Q: What does DFT-PBE give for rhombohedral Pb7 S4 Se3 (R3m, no. 160)?
A: The atomic volume is 29 Å^3/atom.

Task: estimate the DFT-PBE result for hexagonal As3 Mn1 Na6 P1 (P63mc, no. 186).
Answer: atomic volume 24 Å^3/atom

Q: What does PET-OMat-S (machine-learned potential) give for monoclinic Bi2 Mn1 Se4 (C2/m, no. 12)?
A: The atomic volume is 28 Å^3/atom.

Task: estimate the PBE+U result for Rb2Sb2Fe2O7 (P-3m1).
Answer: atomic volume 21 Å^3/atom

Task: estimate the rev-vdW-DF2 result for rhombohedral C2 Ge1 Pb2 (R3m, no. 160).
Answer: atomic volume 20 Å^3/atom

Q: What does MACE-MPA-0 (machine-learned potential) give for rhombohedral Bi1 Co3 In1 S2 (R-3m, no. 166)?
A: The atomic volume is 17 Å^3/atom.

Q: What does SevenNet-0 (machine-learned potential) give for monoclinic Co1 Ge1 Ni1 Si1 (P21, no. 4) (under biaxial strain of -1% in the (010) plane)?
A: The atomic volume is 12 Å^3/atom.

Q: What does DFT-PBEsol give for rhombohedral Au1 Bi1 Se1 Te1 (R3m, no. 160)?
A: The atomic volume is 31 Å^3/atom.

Task: estimate the SevenNet-l3i5 (machine-learned potential) result for monoclinic ordered Sn0.5Ge0.5Te (Pm, no. 6).
Answer: atomic volume 31 Å^3/atom

Q: What does DFT-PBEsol give for NbTaSi2 (Pmm2) (-3% uniaxial strain along [001])?
A: The atomic volume is 15 Å^3/atom.

Q: What does DFT (LDA) give for tetradymite-type Sb2SeTe2?
A: The atomic volume is 29 Å^3/atom.
Measurements on it find a volume of 30.32 Å³/atom (302 K, diffraction).

Task: estimate the DFT-PBE result for monoclinic C3 Ge1 Si4 (Cm, no. 8).
Answer: atomic volume 13 Å^3/atom

Q: What does DFT-PBE give for orthorhombic As1 Cl1 Fe1 (Pmn21, no. 31) (at 7.5 GPa)?
A: The atomic volume is 16 Å^3/atom.

Task: estimate the SCAN result for SnSi7 (P3m1) (+3.6% uniaxial strain along [0001]).
Answer: atomic volume 22 Å^3/atom

Q: What does PET-MAD-S 1.6 (machine-learned potential) give for WMoSi4 (C2/m) (+1.5% uniaxial strain along [001])?
A: The atomic volume is 13 Å^3/atom.

Task: estimate the r²SCAN+rVV10 result for rhombohedral scandium oxide (R-3, no. 148).
Answer: atomic volume 12 Å^3/atom
In the lab, Sc2O3 (Ia-3) shows a volume of 11.96 Å³/atom (diffraction).

Task: estimate the DFT-PBEsol result for rhombohedral ordered Mg0.5Zn0.5O (R-3m, no. 166).
Answer: atomic volume 10 Å^3/atom

Q: What does DFT-PBEsol give for trigonal Ag1 Au4 Cu1 Sn6 (P3m1, no. 156) (+1% uniaxial deformation along [0001])?
A: The atomic volume is 22 Å^3/atom.

Q: What does vdW-DF-cx give for P-gold(I) bromide?
A: The atomic volume is 28 Å^3/atom.
Experiment gives AuBr (P42/ncm) a volume of 28.02 Å³/atom (diffraction).

Task: estimate the DFT-PBE result for monoclinic Ge1 Ni3 Si3 Ti1 (Pm, no. 6) (under biaxial strain of +3% in the (001) plane).
Answer: atomic volume 14 Å^3/atom

Q: What does r²SCAN+D3(BJ) give for monoclinic Cl2 Nb1 S2 (C2/m, no. 12)?
A: The atomic volume is 21 Å^3/atom.
Measurements on it find a volume of 21.75 Å³/atom (diffraction).

Task: estimate the PET-OMat-S (machine-learned potential) result for NaS (Fm-3m).
Answer: atomic volume 24 Å^3/atom
As measured, NaS (R-3m) has a volume of 26.23 Å³/atom (diffraction).

Q: What does DFT-PBEsol give for orthorhombic As1 Ga2 In2 N3 (Pmm2, no. 25) (under biaxial strain of +1% in the (100) plane)?
A: The atomic volume is 16 Å^3/atom.

Task: estimate the PET-OMAD-S (machine-learned potential) result for CsGaS2-mC16 (C2/c, no. 15) (under biaxial strain of +2.4% in the (001) plane).
Answer: atomic volume 31 Å^3/atom
As measured, unstrained CsGaS2 (C2/c) has a volume of 30.83 Å³/atom (diffraction).